{"formula": "CsCl-type KI", "case": "+0.8% biaxial strain in the (110) plane", "xc": "rSCAN", "calculated direct band gap [eV]": 4.357, "expt.": "unstrained KI (rocksalt, Fm-3m): band gap = 6.0 eV"}
{"formula": "PtPbSi", "sg": "F-43m", "xc": "SevenNet-l3i5 (machine-learned potential)", "elastic stiffness coefficient c11 [GPa]": 113.9, "elastic stiffness coefficient c12 [GPa]": 81.58, "elastic stiffness coefficient c44 [GPa]": -414.8}
{"formula": "NiSi", "sg": "No. 225", "xc": "PBEsol", "density of states within about 0.2 eV of the Fermi energy [states/eV per atom]": 0.588, "average vF [10⁵ m/s]": 7.947}
{"formula": "Rb2TaNbO6", "sg": "P4/mmm", "xc": "PBE0@PBE", "calculated E_gap [eV]": 4.0}
{"formula": "GaInP2", "sg": "No. 8", "case": "at 1 GPa", "xc": "HSE06@PBE", "calculated direct band gap [eV]": 1.972, "expt.": "GaInP2 (alloy, F-43m) at ambient pressure: band gap = 1.9 eV (295 K)"}
{"formula": "LiSnC3", "sg": "P4mm", "case": "on the lattice of LiSnO3", "xc": "PBEsol", "average nearest-neighbor distance [angstrom]": 2.099, "average C-site bond length (first coordination sphere) [angstrom]": 2.131}
{"formula": "Ga4TeSe2S", "sg": "No. 156", "xc": "PBE+D3(BJ)", "elastic stiffness coefficient c13 [GPa]": 10.54, "elastic stiffness coefficient c33 [GPa]": 37.32, "elastic stiffness coefficient c44 [GPa]": 9.04}
{"formula": "rock-salt SiC", "sg": "Fm-3m", "xc": "PET-OMAD-S (machine-learned potential)", "volume per atom [A^3/atom]": 8, "expt.": "SiC (R3m): volume = 10.35 Å³/atom (diffraction)"}
{"formula": "CuTe", "sg": "No. 225", "xc": "LDA", "remark": "doubtful: it includes the strain energy of another functional's geometry", "E_form [eV/atom]": 0.1, "expt.": "CuTe (Pmmn): formation enthalpy = -23.19 kJ/mol, or -0.1202 eV/atom (powder, 298 K, high-speed emf)"}
{"formula": "tetragonal TiBaO3", "case": "+0.75% biaxial strain in the (001) plane", "xc": "GW (G₀W₀@PBE)", "calculated E_gap [eV]": 3.3, "expt.": "TiBaO3 (P4mm): band gap = 3.3 eV (n-type)"}
{"formula": "Al6Ni3Rh2Pt", "sg": "No. 25", "xc": "PBEsol", "density of states within about 0.4 eV of the Fermi energy [states/eV per atom]": 0.446}
{"formula": "beta-tridymite SiO2", "sg": "P63/mmc", "case": "-0.8% biaxial strain in the (10-10) plane", "xc": "PBE", "effective mass of electrons [m0]": 0.58, "expt.": "SiO2 (amorphous): electron mass = 0.5 m_e (film, tunnelling effective mass, thermally grown thin oxide, Fowler-Nordheim tunnelling)"}
{"formula": "Ni2Pt2GeSi3", "sg": "No. 6", "xc": "PET-OMat-S (machine-learned potential)", "E_form [eV/atom]": -0.5}
{"formula": "W2MoO9", "sg": "Cmmm", "case": "+1.2% biaxial strain in the (001) plane", "xc": "SevenNet-l3i5 (machine-learned potential)", "volume per atom [A^3/atom]": 16}
{"formula": "MnS", "sg": "No. 194", "case": "at 3 GPa", "xc": "WC", "density of states at the Fermi level [states/eV per atom]": 0.075, "largest local spin magnetic moment μ_spin [Bohr magnetons]": 3.720, "expt.": "MnS (α, Fm-3m) at ambient pressure: ordered moment = 5 μB (for Mn, low temperature, neutron diffraction)"}
{"formula": "PtSSe", "case": "free-standing 2D crystal", "xc": "HSE06", "calculated E_gap [eV]": 2.2}